{"formula": "Si7C6Ge", "sg": "R3m", "xc": "GFN1-xTB (tight binding)", "volume [Å³/atom]": 13}
{"formula": "tetragonal CsAuI3", "sg": "I4/mmm", "case": "-2.4% biaxial strain in the (100) plane", "xc": "PBE", "volume [Å³/atom]": 44, "expt.": "unstrained CsAuI3 (I4/mmm): volume = 41.49 Å³/atom (297 K, diffraction)"}
{"formula": "GeSi2N4", "sg": "P21/m", "case": "-1.6% biaxial strain in the (001) plane", "xc": "PET-MAD-S 1.6 (machine-learned potential)", "volume [Å³/atom]": 11}
{"formula": "In2AuCl3", "sg": "P-3m1", "xc": "PBE", "volume [Å³/atom]": 29}